When unstrained Cu2O (Pn-3m) is measured, the volume is 12.96 Å³/atom (diffraction). With PET-OMAD-S+D3(BJ) (machine-learned potential), we obtain for Cu2O in Pn-3m (+4.5% biaxial strain in the (001) plane) an average volume per atom of 12.2 Å³ per atom.
With LDA, we obtain for NiSi4Ti3 in Pm, No. 6 (-1.5% uniaxial strain along [001]) a calculated VBM–CBM gap of 0.00 eV.
With GGA-PBE, we obtain for Al4P2AsSb in Pmm2 (remark: doubtful) an electron band mass of 0.29 m_e.
Calculations on AsBi4BrO4 in C2/m, No. 12 (-2% uniaxial strain along [100]) with GGA-PBE (remark: doubtful: the gap is so narrow that the bands may be crossed or inverted) yield a calculated direct band gap of 0.174 eV.
With MACE-MPA-0+D3(BJ) (machine-learned potential), we obtain for Rb3NbS4 in I-42m an average volume per atom of 39.0 Å³ per atom.
With GGA-PBE, we obtain for CoRu7 in Im-3m, No. 229 (remark: doubtful: it includes the strain energy of another functional's geometry) a ΔEf of 0.63 eV/atom.
When AlF3 (R-3c) at ambient pressure is measured, a = 4.925, c = 12.448 Å (diffraction) and the density is 3.07 g/cm³ (288 to 298 K). With GGA-PBE, we obtain for alpha-AlF3 in R-3c, No. 167 (at 6 GPa) a unit-cell edge length a of 4.731 Å, a lattice constant c of 12.57 Å, a mass density of 3.434 g/cm³, an avg. NN distance rNN of 1.808 Å, a smallest first-neighbour distance of aluminum of 1.808 Å and a longest Al bond length in the first coordination shell of 1.808 Å.
With PBE+D3(BJ), we obtain for 1T-HfSe2 in P-3m1 (+1.6% uniaxial strain along [11-20], other dimensions held) an avg. NN distance rNN of 2.665 Å, a smallest first-neighbour distance of hafnium of 2.665 Å and a longest Hf bond length in the first coordination shell of 2.677 Å.
Measurements on Ag2O2Pd (Immm) find a = 3.008 Å (X-ray powder diffraction, on the paper's own axes). With GGA-PBE, we obtain for Ag2O2Pd in Immm, No. 71 (at 4 GPa) a unit-cell edge length a of 3.001 Å, a b lattice parameter of 4.555 Å, a lattice constant c of 9.942 Å, a mass density of 8.653 g/cm³, an avg. NN distance rNN of 2.143 Å and a smallest first-neighbour distance of palladium of 2.053 Å.
Calculations on Hf3ZrSe8 in C2/m with PBE+D3(BJ) yield a smallest first-neighbour distance of selenium of 2.664 Å and a longest Se bond length in the first coordination shell of 2.684 Å.
Calculations on GeSiTi4 in P-6m2, No. 187 (at 6 GPa) with MACE-MPA-0 (machine-learned potential) yield an average volume per atom of 15.0 Å³ per atom.
Calculations on an ultrathin sheet of Bi2GeTe4 (+1% biaxial strain in its plane) with HSE (remark: doubtful: the step to a band edge, which was taken from another method's bands, may not hold here) yield a calculated VBM–CBM gap of 0.55 eV.